Relaxed structures from a DFT study of Ag on As's site in As2Se3 (C2/m)

They can include metastable forms and reference structures, such as a clean host or a free molecule. Learned potentials proposed many of the starting structures, and made any amorphous part.

A periodic cell (1 Ag, 19 As and 30 Se atoms, charge -4), relaxed in r2SCAN+rVV10:
50
Lattice="-0.8078 0 9.4708 6.8407 -9.333 0.0162 6.8407 9.333 0.0162" pbc="T T T"
Se 4.937 -5.676 0.31
Se 5.015 -2.013 0.293
Se 4.92 5.65 0.335
Se 11.662 -0.017 0.416
Se 5 2.005 0.351
As 2.688 -1.798 1.214
As 9.278 -0.007 1.261
As 2.668 1.762 1.262
As 9.323 -3.803 1.445
As 9.383 3.803 1.426
Se 6.871 0.007 2.599
Se 7.032 -3.866 2.705
Se 7.067 3.857 2.723
Se 7.165 -7.471 2.947
Se 7.172 7.442 2.916
Se 3.543 -3.816 3.131
Se 10.032 -1.84 3.119
Se 3.573 -0.014 3.072
Se 10.082 1.813 3.11
Se 3.503 3.818 3.128
As 7.749 -1.92 3.941
As 7.819 1.926 3.95
As 1.406 -0.026 4.134
As 8.337 5.785 4.348
As 8.312 -5.796 4.378
As 5.034 2.148 5.341
As 4.884 -5.768 5.461
As 5.124 -2.061 5.461
As 11.701 -0.042 5.486
As 4.878 5.725 5.481
Se 2.712 1.923 6.029
Se 2.76 -1.929 6.053
Se 9.433 -3.654 6.238
Se 9.423 -0.021 6.21
Se 9.436 3.616 6.227
Se 5.752 0.09 6.478
Se 5.811 -7.604 6.829
Se 5.845 -4.032 6.807
Se 5.852 3.932 6.788
Se 5.82 7.531 6.857
Ag 3.653 0.016 8.11
As 3.365 -3.812 8.244
As 10.01 -1.867 8.229
As 10.02 1.829 8.212
As 3.337 3.788 8.309
Se 7.811 -5.665 9.139
Se 7.698 -1.88 9.065
Se 7.713 1.876 9.076
Se 7.83 5.63 9.122
Se 0.966 -0.009 9.227

A periodic cell (1 Ag, 39 As and 60 Se atoms, charge -1, atomic moments summing to 0.7 μB), relaxed in r2SCAN+rVV10:
100
Lattice="-13.6814 0 -0.0324 -6.0329 9.333 -9.487 -6.0329 -9.333 -9.487" pbc="T T T"
Se -13.872 0.003 -18.672
As -16.206 0.004 -17.692
Se -18.667 0.002 -16.279
Se -11.821 -1.865 -16.2
Se -11.822 1.865 -16.202
Se -22.266 -0.002 -15.853
Se -15.438 -1.868 -15.826
Se -15.435 1.862 -15.826
As -17.67 -1.849 -14.898
As -17.665 1.858 -14.898
As -10.81 -3.721 -14.835
As -10.793 0.001 -14.831
As -10.813 3.727 -14.84
As -20.88 -1.875 -13.684
As -20.878 1.867 -13.681
As -14.106 -3.736 -13.602
As -14.06 -0.004 -13.574
As -14.1 3.729 -13.602
Se -9.486 -5.599 -12.678
Se -9.422 -1.835 -12.715
Se -16.305 -0.001 -12.676
Se -9.426 1.836 -12.702
Se -9.486 5.601 -12.674
Se -16.326 -3.71 -12.644
Se -16.323 3.713 -12.649
Se -19.849 -0.002 -12.395
Se -13.093 -5.595 -12.234
Se -19.916 -3.717 -12.242
Se -13.081 -1.869 -12.209
Se -13.08 1.864 -12.209
Se -19.907 3.711 -12.248
Se -13.092 5.592 -12.232
Ag -8.751 0.003 -10.873
As -8.721 -7.447 -10.794
As -15.555 -5.588 -10.797
As -15.56 -1.861 -10.79
As -15.558 1.856 -10.79
As -15.556 5.581 -10.798
As -8.724 7.439 -10.793
As -8.691 -3.676 -10.742
As -8.684 3.674 -10.735
Se -11.053 -7.45 -9.807
Se -17.897 -5.598 -9.838
Se -11.06 -3.703 -9.816
Se -17.914 -1.869 -9.848
Se -17.911 1.867 -9.847
Se -11.052 3.699 -9.817
Se -17.897 5.591 -9.837
Se -11.054 7.443 -9.804
Se -11.28 0.002 -9.61
Se -14.687 -7.46 -9.173
Se -7.842 -5.577 -9.165
Se -14.697 -3.725 -9.158
Se -7.891 -1.853 -9.17
Se -7.883 1.867 -9.162
Se -14.696 3.727 -9.163
Se -7.84 5.59 -9.159
Se -14.688 7.464 -9.173
Se -14.722 0.002 -9.122
As -17.03 -7.461 -8.202
As -10.175 -5.559 -8.165
As -17.044 -3.721 -8.196
As -10.256 -1.796 -8.209
As -17.056 0.004 -8.205
As -10.247 1.804 -8.208
As -17.045 3.726 -8.194
As -10.176 5.569 -8.161
As -17.03 7.464 -8.2
Se -12.632 -5.594 -6.753
Se -12.632 5.598 -6.756
Se -5.816 -3.732 -6.723
Se -12.661 -1.88 -6.697
Se -5.838 0.001 -6.704
Se -12.657 1.881 -6.698
Se -5.808 3.734 -6.722
Se -16.25 -5.586 -6.354
Se -16.248 5.583 -6.353
Se -9.406 -3.748 -6.271
Se -16.269 -1.859 -6.347
Se -9.415 -0.004 -6.31
Se -16.264 1.855 -6.348
Se -9.408 3.748 -6.263
As -11.632 -3.743 -5.352
As -4.813 -1.865 -5.358
As -11.642 0.003 -5.365
As -4.806 1.873 -5.356
As -11.633 3.749 -5.35
As -14.899 -3.748 -4.109
As -8.065 -1.873 -4.107
As -14.903 -0.005 -4.107
As -8.066 1.867 -4.109
As -14.899 3.741 -4.11
Se -10.291 -1.87 -3.169
Se -3.454 0.002 -3.163
Se -10.292 1.873 -3.17
Se -13.9 -1.875 -2.742
Se -7.062 -0.001 -2.733
Se -13.899 1.87 -2.744
As -9.516 -0.003 -1.314
Se -11.861 -0.004 -0.343

The host's own cell (As2Se3), relaxed in HSE06 with the lattice held:
{"group": "C2/m", "cell": {"a": 13.681, "b": 3.733, "c": 9.505, "beta": 94.74}, "sites": [["As", "4i", 0.1158, 0, 0.4311], ["As", "4i", 0.2059, 0.5, 0.1379], ["Se", "4i", 0.0346, 0.5, 0.2898], ["Se", "4i", 0.1327, 0, 0.9677], ["Se", "4i", 0.2276, 0.5, 0.666]]}

A periodic cell (1 Ag, 19 As and 30 Se atoms, charge +1, net moment 1 μB), relaxed in HSE06:
50
Lattice="-0.8078 0 9.4708 6.8407 -9.333 0.0162 6.8407 9.333 0.0162" pbc="T T T"
Se 5.031 -5.604 0.3
Se 4.988 1.908 0.306
Se 4.999 5.535 0.255
Se 5.078 -2.018 0.449
Se 11.901 -0.016 0.357
As 9.507 -3.723 1.316
As 9.63 -0.004 1.324
As 2.716 1.859 1.327
As 9.549 3.71 1.304
As 2.774 -1.897 1.364
Se 7.066 0.016 2.614
Se 7.089 -3.718 2.658
Se 7.066 3.732 2.664
Se 7.117 7.445 2.748
Se 7.114 -7.464 2.798
Se 10.238 -1.862 3.201
Se 3.469 -0.01 3.188
Se 10.239 1.869 3.228
Se 3.47 3.786 3.242
Se 3.436 -3.766 3.267
As 7.975 -1.862 3.987
As 7.978 1.864 4.002
As 1.246 -0.012 4.101
As 8.04 5.621 4.106
As 8.108 -5.661 4.16
As 4.691 1.955 5.231
As 4.739 -1.933 5.302
As 4.847 -5.607 5.446
As 4.817 5.625 5.424
As 11.714 0.003 5.458
Se 2.458 1.959 6.083
Se 2.53 -1.909 6.244
Se 9.445 -3.668 6.36
Se 9.503 -0.001 6.361
Se 9.488 3.696 6.394
Se 5.785 -3.701 6.74
Se 5.446 0.016 6.724
Se 5.724 3.707 6.705
Se 5.831 -7.468 6.79
Se 5.814 7.467 6.789
Ag 3.318 -0.024 8.084
As 10.216 -1.858 8.174
As 10.221 1.861 8.16
As 3.327 3.756 8.195
As 3.422 -3.744 8.278
Se 7.864 -5.606 9.221
Se 7.922 -1.846 9.198
Se 7.932 1.866 9.187
Se 7.929 5.604 9.215
Se 1.085 -0.005 9.294

A periodic cell (1 Ag, 19 As and 30 Se atoms, net moment 2 μB), relaxed in HSE06:
50
Lattice="-0.8078 0 9.4708 6.8407 -9.333 0.0162 6.8407 9.333 0.0162" pbc="T T T"
Se 4.984 -5.582 0.289
Se 5.002 -1.915 0.342
Se 11.835 0.001 0.334
Se 5.002 1.92 0.342
Se 4.984 5.584 0.286
As 9.517 -3.725 1.321
As 2.698 -1.845 1.33
As 9.563 0.003 1.297
As 2.698 1.848 1.331
As 9.517 3.73 1.319
Se 7.066 -3.737 2.707
Se 7.046 0.001 2.684
Se 7.063 3.738 2.704
Se 7.112 -7.458 2.8
Se 7.111 7.458 2.797
Se 3.453 -3.784 3.235
Se 10.242 -1.857 3.196
Se 3.471 -0.002 3.192
Se 10.241 1.858 3.195
Se 3.457 3.781 3.237
As 8.002 -1.865 4.028
As 8.001 1.866 4.026
As 8.089 -5.622 4.135
As 1.26 -0.001 4.119
As 8.084 5.619 4.13
As 4.762 -1.926 5.27
As 4.762 1.925 5.268
As 4.796 -5.607 5.413
As 11.668 0.001 5.443
As 4.794 5.608 5.411
Se 2.545 -1.894 6.186
Se 2.543 1.891 6.184
Se 9.429 -3.695 6.335
Se 9.45 0.001 6.329
Se 9.432 3.698 6.339
Se 5.764 -3.712 6.707
Se 5.583 -0.001 6.656
Se 5.762 3.711 6.705
Se 5.785 -7.469 6.766
Se 5.783 7.47 6.765
Ag 3.333 0 8.055
As 3.359 -3.734 8.238
As 10.164 -1.866 8.158
As 10.165 1.866 8.157
As 3.357 3.734 8.238
Se 7.88 -5.622 9.207
Se 7.882 -1.872 9.179
Se 7.883 1.868 9.177
Se 7.881 5.62 9.203
Se 1.013 -0.001 9.315

A periodic cell (1 Ag, 19 As and 30 Se atoms, charge -1, net moment 1 μB), relaxed in HSE06 with forces of up to 0.11 eV/Å left:
50
Lattice="-0.8078 0 9.4708 6.8407 -9.333 0.0162 6.8407 9.333 0.0162" pbc="T T T"
Se 5.016 -5.589 0.297
Se 5.01 5.617 0.299
Se 5.02 -1.959 0.369
Se 11.826 0.014 0.372
Se 5.018 1.99 0.371
As 2.708 -1.838 1.346
As 9.568 0.017 1.297
As 2.707 1.869 1.342
As 9.433 -3.674 1.402
As 9.428 3.703 1.406
Se 7.125 -3.684 2.67
Se 7.015 0.011 2.67
Se 7.131 3.705 2.666
Se 7.164 -7.44 2.86
Se 7.17 7.469 2.864
Se 10.219 -1.809 3.172
Se 3.544 0.015 3.195
Se 10.222 1.831 3.176
Se 3.495 -3.799 3.266
Se 3.491 3.825 3.263
As 7.963 -1.847 4.011
As 7.964 1.871 4.01
As 1.343 0.017 4.181
As 8.187 -5.721 4.288
As 8.196 5.757 4.299
As 4.693 -1.922 5.183
As 4.691 1.948 5.186
As 4.799 -5.591 5.406
As 4.8 5.616 5.408
As 11.735 0.012 5.486
Se 2.455 -1.921 6.039
Se 2.456 1.947 6.044
Se 9.438 -3.636 6.318
Se 9.496 0.012 6.311
Se 9.439 3.661 6.319
Se 5.744 -3.675 6.646
Se 5.431 0.012 6.63
Se 5.746 3.7 6.647
Se 5.831 -7.444 6.782
Se 5.831 7.468 6.782
Ag 3.337 0.014 8.12
As 10.154 -1.878 8.154
As 10.158 1.904 8.159
As 3.39 -3.759 8.377
As 3.389 3.783 8.373
Se 7.876 -1.871 9.145
Se 7.876 1.898 9.145
Se 7.878 -5.612 9.261
Se 1.027 0.01 9.341
Se 7.878 5.632 9.266
